Calculated properties

| Compound | Symmetry | System | Functional | Remark | Result | lab value |
|---|---|---|---|---|---|---|
| AgCu2Au | P4/mmm | - | HSE06 | - | lowest optical phonon frequency at Γ (imaginary shown as negative) 95.21 cm⁻¹ | - |
| H6VO3F3 | R3m | at 1.5 GPa | HSE06 | - | magnetization M 0.15 Bohr magnetons per atom | - |
| ZnNdPO | R-3m | - | BEEF-vdW | - | magnetization M 0.75 Bohr magnetons per atom | saturation moment per atom = 0.42 μB (trigonal rhombohedral bilayer triangular lattice, single crystal, in a saturating field, magnetization) |
| V4TiC5 | R-3m | +2% biaxial strain in the (0001) plane | GFN1-xTB (tight binding) | - | mean atomic volume 9.0 Å³ per atom | - |
| Ti2NbAl5 | I4/mmm | +2.25% shear strain between [100] and [001] | r2SCAN | - | mean density of states in a window of roughly ±0.2 eV centred on EF 0.571 states/eV per atom; total energy per atom referenced to zero strain 2.916 meV atom⁻¹; shearing stress 2.606 GPa | - |
| ordered SnS0.8Se1.2 | P3m1 | - | rev-vdW-DF2 | - | electron effective mass m* 0.33 mₑ | - |
| WSc6O12 | R-3 | -2% uniaxial strain along [1-100] | PBEsol | - | mean atomic volume 11.2 Å³ per atom | unstrained WSc6O12 (R-3): volume = 11.64 Å³/atom (diffraction) |
| Ti3AgNiRh | Amm2 | - | r2SCAN | - | volumetric mass density 7.598 g cm⁻³; mean nearest-neighbor separation 2.603 Å; a 2.932 Å; b lattice parameter 4.571 Å; lattice parameter c 13.47 Å; mean first-shell distance at the Ti site 2.854 Å | - |
| AuCoLa2C | P4/mmm | - | MACE-MPA-0 (machine-learned potential) | without LO-TO splitting | maximum zone-center phonon frequency (no LO-TO splitting) 709 cm⁻¹ | - |
| ZnMoF6 | P4/mmm | P4/mmm order with 67% unlike pairs | r2SCAN | - | largest single-site spin moment (m_max) 1.715 Bohr magnetons | - |
| SbOBr | P4/nmm | +4.5% biaxial strain in the (001) plane, other dimensions held | r²SCAN+D3(BJ) | - | electron effective mass m* 0.35 mₑ | - |
| AlYCl6 | C2 | +2% biaxial strain in the (001) plane, other dimensions held | HSE06+D3 | - | mean nearest-neighbor separation 2.378 Å; minimum distance from Cl to its nearest neighbors 2.331 Å; maximum first-shell Cl–neighbour separation r_max 2.659 Å | - |
| Nb2SrO6 | Pmma | - | r2SCAN | - | volumetric mass density 5.021 g cm⁻³; mean nearest-neighbor separation 2.034 Å; a 10.44 Å; b lattice parameter 3.869 Å; lattice parameter c 6.050 Å; average nearest-neighbor distance at the 6-coordinate Sr site 2.716 Å | Nb2SrO6 (monoclinic, P21/c): density = 5.11 g/cm³ (298 K) |
| C30H12O4 | P-1 | at 8 GPa | HSE06+D3 | - | electron effective mass m* 1.74 mₑ | - |
| Ni2MnRhSe8 | C2/m | at 4 GPa | r2SCAN | not the ground state | mean density of states in a window of roughly ±0.4 eV centred on EF 0.352 states/eV per atom; spin polarization P close to the Fermi level 5.04 %; largest single-site spin moment (m_max) 3.239 Bohr magnetons | - |
| IrCoTa | Pmma | - | PBEsol | - | mean atomic volume 13.8 Å³ per atom | - |